Calculated properties

Crystal; Space group; System; Functional; Remark; Result; observed
W2N3Br3; Pm; on the lattice of W2N3I3; rev-vdW-DF2; -; DOS near EF (about ±0.2 eV) 0.517 states/eV per atom; -
Y2Ni4AlSi3; P-4m2; +0.8% biaxial strain in the (001) plane; r2SCAN; -; "a 3.980 Å; c-axis lattice parameter 9.519 Å; theoretical density 5.768 g/cm3; mean nearest-neighbour distance 2.458 Å; shortest Ni–neighbor distance in the first coordination shell 2.281 Å; longest Ni–neighbour distance in the first coordination sphere 2.366 Å"; -
t-ZrO2; -; +2.25% shear strain between [100] and [001]; DSH; -; computed direct band gap 6.662 eV; ZrO2 (tetragonal, P42/nmc): smallest direct gap 5.87 eV (film, nanostructure, 5 nm layers in Al2O3 nanolaminate, Al2O3 absorption subtracted, optical transmission and reflection)
La2TaNbO8; C2; -0.8% biaxial strain in the (100) plane; r2SCAN; -; "strain-induced change in total energy 1.215 meV/atom; average in-plane normal stress (+ tensile, − compressive) -1.525 GPa"; -
Ta5CoSi2; P-4m2; on the lattice of V5CoSi2; PBEsol; -; "DOS near EF (about ±0.2 eV) 0.486 states/eV per atom; arithmetic mean of the Voigt and Reuss shear moduli 197.0 GPa; Young's modulus (Voigt–Reuss–Hill average) 525.3 GPa; second-order elastic constant C11 928.6 GPa; second-order elastic constant C12 340.8 GPa; second-order elastic constant C13 318.9 GPa"; -
NbAs; I41md; +2.25% shear strain between [100] and [001]; r2SCAN; -; "mean nearest-neighbour distance 2.616 Å; shortest As–neighbor distance in the first coordination shell 2.607 Å; longest As–neighbour distance in the first coordination sphere 2.643 Å"; -
KLaTi2O6; P4/mmm; -; LDA; doubtful: it includes the strain energy of another functional's geometry; formation enthalpy -3.42 eV per atom; -
Ag2CdGeSSe3; Amm2; -; PET-OMAD-S (machine-learned potential); -; "arithmetic mean of the Voigt and Reuss shear moduli 15.45 GPa; Young's modulus (Voigt–Reuss–Hill average) 42.41 GPa; maximum zone-centre vibrational frequency of the computational cell 331.0 cm^-1; total-energy difference E − E(ordered Cm) 2.180 meV/atom; ν_VRH 0.373; polycrystalline longitudinal sound velocity 3.683 km/s"; -
TiMnIrRu; P4/nmm; -; HSE03; -; computed band gap 0.00 eV; -
3C-SiC; F-43m; -; GW (G0W0@r2SCAN); -; computed direct band gap 5.867 eV; smallest direct gap 6.0 eV (3C, 298 K)
NpOs2Si2; I4/mmm; -; MACE-MPA-0 (machine-learned potential); -; formation enthalpy -0.45 eV per atom; -
Cs2PtI6; Fm-3m; +1.5% biaxial strain in the (111) plane; r2SCAN; -; "a 11.65 Å; theoretical density 5.131 g/cm3; mean nearest-neighbour distance 3.009 Å; shortest Pt–neighbor distance in the first coordination shell 2.702 Å; longest Pt–neighbour distance in the first coordination sphere 2.702 Å; lattice strain perpendicular to the (111) planes -0.789 %"; unstrained Cs2PtI6 (Fm-3m): a = 11.158 Å (diffraction)